Computed values

Compound, Space group, Case, Functional, Result, lab value
HgWO4, I41/a, -, r2SCAN, calculated smallest direct gap 2.546 eV, -
Pb4Mg2S3Se3, C2/m, on the lattice of Pb4Cd2S3Se3, WC, calculated smallest direct gap 0.739 eV, -
orthorhombic Ti2PbMgO6, "Pmm2, no. 25", -, DD-RSH-CAM, calculated smallest direct gap 5.497 eV, -
yavapaiite-type HfBaP2O8, -, "+1.5% strain along the [001] axis, no transverse cell relaxation", r2SCAN, calculated smallest direct gap 5.660 eV, -
monoclinic Sn3Ba2O8, "C2/m, no. 12", -, LDA (VWN), calculated smallest direct gap 2.713 eV, -
rhombohedral ZnMg3Ge2O8, "R-3m, no. 166", in the Mg3ZnSi2O8 lattice, r2SCAN, calculated smallest direct gap 3.571 eV, -
tetragonal AuLaO, "P4/nmm, no. 129", -, MS0, calculated smallest direct gap 0.478 eV, -
tetragonal Ga2InN3, "I-4m2, no. 119", +1.5% [001] uniaxial strain, SCAN+rVV10, calculated smallest direct gap 0.910 eV, -
tetragonal TaLiN2, "I-42d, no. 122", in the LiVN2 lattice, revTPSS, calculated smallest direct gap 2.428 eV, -
orthorhombic PtCa2O4, "Imma, no. 74", -, PBEsol, calculated smallest direct gap 1.283 eV, -
monoclinic Cu2GeS3, "Cc, no. 9", biaxially strained by -0.75% in the (001) plane, HSE06, "calculated smallest direct gap 1.359 eV; energy relative to the unstrained cell 1.003 meV/atom; mean in-plane stress, positive in tension -1.160 GPa", "unstrained Cu2GeS3 (Cc): band gap = 1.65 eV (powder, 295 K, quantum-efficiency edge)"
KInS, P21/m, "+3% biaxial strain in the (001) plane, other dimensions held", r2SCAN, calculated smallest direct gap 1.642 eV, -
Li2CdGeS3Se, Cm, -, AM05, calculated smallest direct gap 1.948 eV, -
orthorhombic MgSe2, "Pnnm, no. 58", -, DD-r2SCANH, calculated smallest direct gap 2.407 eV, -
Li2InAlSeS3, P1, -0.8% biaxial strain in the (001) plane, HSE06, "calculated smallest direct gap 3.775 eV; energy relative to the unstrained cell 0.387 meV/atom; mean in-plane stress, positive in tension -0.355 GPa", -
rhombohedral CGa4Cl6O, "R3m, no. 160", -, r2SCAN+D3(BJ)-ATM, calculated smallest direct gap 3.052 eV, -
trigonal PtSnZrS6, "P3m1, no. 156", strained +2.25% in shear between [11-20] and [1-100], rVV10, calculated smallest direct gap 1.140 eV, -
trigonal Al2BAs3, "P3m1, no. 156", +0.5% [0001] uniaxial strain, N12, calculated smallest direct gap 0.484 eV, -
cristobalite-type PNO, "I2_12_12_1, no. 24", "-3% biaxial strain parallel to (010), zero out-of-plane strain", HSE06, calculated smallest direct gap 7.199 eV, -
LiPbCl3, Pm, -, HSE06, calculated smallest direct gap 4.903 eV, -
Mg2CaI6, C2/m, -, DSH, calculated smallest direct gap 5.462 eV, -
tetragonal SnZnCu2S4, "I-4, no. 82", biaxially strained by +2.4% in the (001) plane, r2SCAN+rVV10+SOC, calculated smallest direct gap 0.342 eV, -
In4GaP5, I-4, -3% uniaxial strain along [100], HSE06, "calculated smallest direct gap 1.503 eV; energy relative to the unstrained cell 5.355 meV/atom; uniaxial stress, positive in tension -2.261 GPa", "unstrained Ga0.2In0.8P (alloy, F-43m): band gap = 1.54 eV (single crystal, 300 K, direct, absorption)"
trigonal SnTlScBr6, "P312, no. 149", +1.5% [1-100] uniaxial strain, HSE06, calculated smallest direct gap 3.655 eV, -